Formula; Symmetry; System; Theory; Remark; Result; observed
trigonal cadmium antimonide (CdSb₂); No. 164; (0001) surface plane, 5.5 Å thick; DFT-r2SCAN; doubtful; workfunction 4.08 eV; -
orthorhombic ruthenium monoboride (RuB); No. 71; (100) surface plane, 5.8 Å thick; DFT-HSE06; -; average DOS within approximately ±0.2 eV of the Fermi level 0.221 states/eV per atom; -
monoclinic rubidium silver indium chloride (RbAgInCl₆); No. 5; (100) surface plane, 10.4 Å thick; r2SCAN+D3(BJ)-ATM; -; computed electronic band gap 0.00 eV; -
orthorhombic Ca-In compound Ca₂In₃; No. 43; (100) surface plane, 10.8 Å thick; MS-PBEl; doubtful: it includes the strain energy of another functional's geometry; surface energy 0.69 J m-2; -
WFeCo2; P4/mmm; Zn substituting for Fe, 1 in 8; DFT-r2SCAN; -; average DOS within approximately ±0.4 eV of the Fermi level 0.736 states/eV per atom; -
tetragonal bismuth orthoniobate (BiNbO₄); No. 88; -; DFT-r2SCAN; -; mean atomic volume 13.4 Å^3/atom; BiNbO4 (P-1): volume 13.55 Å³/atom (diffraction)
tetragonal Ca-Ag-Al compound Ca₂AgAl₇; No. 99; neutral antisite Ca on the Al sublattice (Ca_Al) (site 1 of 5), vs. pure elements, 40 atoms/cell; r2SCAN+SOC; -; formation enthalpy 2.12 eV; -
cubic Ba₄As₂S; No. 227; -; HLE17; -; hole effective mass (harmonic mean over directions) 2.308 mₑ; -
tetragonal Ta-Nb compound TaNb₆; No. 139; (100) surface plane, 6.5 Å thick; DFT-PBEsol; doubtful: the cells may differ in a second way, such as a distortion that only some of them made, so their differences needn't come from the stated change; surface energy 2.82 J m-2; -
MgZrCu4; F-43m; neutral Mg-on-Zr antisite, 24-atom cell; GAM; -; average DOS within approximately ±0.4 eV of the Fermi level 0.483 states/eV per atom; -
tetragonal Hf-Pt compound HfPt₇; No. 139; -; DFT-r2SCAN; -; mean atomic volume 15.7 Å^3/atom; -
orthorhombic strontium copper bismuth antimonide (Sr₄Cu₄Bi₃Sb); No. 44; -; DFT-r2SCAN; -; mean bond length at the Sb site for 3-fold coordination 2.611 Å; -
Ir7Cu; Fm-3m; -; vdW-DF-cx; -; average DOS within approximately ±0.4 eV of the Fermi level 1.209 states/eV per atom; -
rock-salt MgSe; Fm-3m; -; DFT-r2SCAN; -; cell parameter a 5.472 Å; a = 5.463 Å (rock-salt)
monoclinic Zr₅P₂Se₄; No. 12; neutral Se vacancy (V_Se) (3-fold site), vs. pure elements, 33 atoms/cell; rVV10; -; formation enthalpy 2.81 eV; -
hcp elemental tin; No. 194; -; DFT-r2SCAN; -; computed electronic band gap 0.00 eV; Sn (Fd-3m): band gap 0 eV (at an unstated temperature)
orthorhombic ordered TaSi₁.₅Ge₀.₅; No. 38; -; DFT-PBEsol; -; "average DOS within approximately ±0.4 eV of the Fermi level 0.279 states/eV per atom; highest Gamma-point phonon wavenumber of the calculated cell 339.0 cm-1; ΔE_mix vs. I4/mmm TaGe₂ and I4/mmm TaSi₂ 14.17 meV atom⁻¹"; -
Co4NiSi5; P4/m; neutral Ni-on-Si antisite (8-fold site), 30-atom cell, from the pure elements; PET-OMat-S (machine-learned potential); -; formation enthalpy -0.99 eV; -
Co2RhNiAgAl5; Amm2; -; DFT (LDA); doubtful: it includes the strain energy of another functional's geometry; ΔE_mix vs. Amm2 Co₂RhNi₂Al₅ and Amm2 Co₂RhAg₂Al₅ 4.855 meV atom⁻¹; -
D022 niobium trialuminide; No. 139; (100) surface plane, 9.6 Å thick; DFT-PBEsol; -; average DOS within approximately ±0.2 eV of the Fermi level 0.466 states/eV per atom; -
tetragonal W-Ni-Sn compound WNi₉Sn₂; No. 123; Zn at the Sn position (Zn_Sn), on 1 of 8 sublattice sites; DFT-HSE06; -; average DOS within approximately ±0.4 eV of the Fermi level 0.506 states/eV per atom; -
orthorhombic Fe-Co-Pt-Ni compound Fe₃CoPtNi₃; No. 69; -; PBEsol+DMFT; -; "long-time d-shell moment in the paramagnet (maximum over sites) 2.343 μB; max. instantaneous d moment 2.648 μB"; -
Pt4Pd5In4; P-1; neutral Pt vacancy (site 1 of 2), 26-atom cell; DFT-PBEsol; -; average DOS within approximately ±0.4 eV of the Fermi level 0.444 states/eV per atom; -
tetragonal Be₂Pr₂GeO₇; No. 113; -; PBEsol+U+SOC; not the ground state; "largest local spin magnetic moment μ_spin 1.867 μB; max. abs. orbital moment on a single atom 0.840 μB"; -
tetragonal Si₃Ge₂Sn; No. 119; (100) surface plane, 8.0 Å thick hydrogen-passivated film; DFT-r2SCAN; -; ionisation energy 4.47 eV; -
orthorhombic Fe-Co-Pd-Ni compound Fe₃Co₂Pd₄Ni₃; No. 25; neutral antisite Pd on the Co sublattice (Pd_Co) (next to 2 Co, 4 Fe and 6 Pd), vs. pure elements, 48 atoms/cell; DFT-r2SCAN; -; formation enthalpy -0.26 eV; -
triclinic titanium niobium tantalum carbide (TiNb₄TaC₆); No. 1; S at the C position (S_C) (next to 3 Nb, 1 Ta and 2 Ti), on 1 of 18 sublattice sites; r2SCAN+SOC; -; average DOS within approximately ±0.4 eV of the Fermi level 0.325 states/eV per atom; -
ilmenite iron titanium trioxide; -; -; DFT-r2SCAN; -; "energy at which optical absorption first reaches 10 per micrometre 0.585 eV; reflectance at 589 nm 8.134 %; real refractive index (589 nm) 1.740; k at 589 nm 0.263; real refractive index (193 nm) 1.984; k at 193 nm 1.183"; refractive index 2.7 (ilmenite, at 589 nm, in the basal plane)
monoclinic copper zinc tin oxide (Cu₂ZnSnO₄); No. 12; -; DD-RSH-CAM; -; "computed largest eigenvalue gap in the neighborhood of the Fermi level 2.674 eV; computed HOMO-LUMO gap 2.674 eV"; -
Sr2ZnPBi; Cmc21; (100) surface, 8.8 Å film; DFT (LDA); -; conduction band minimum below the vacuum level 3.21 eV; -
tetragonal calcium aluminum silicide (CaAlSi); No. 109; (100) surface plane, 4.2 Å thick; DFT (LDA); -; ionisation energy 3.30 eV; -
La5TlS4; I4/m; -; DFT-r2SCAN; -; mean atomic volume 27.5 Å^3/atom; -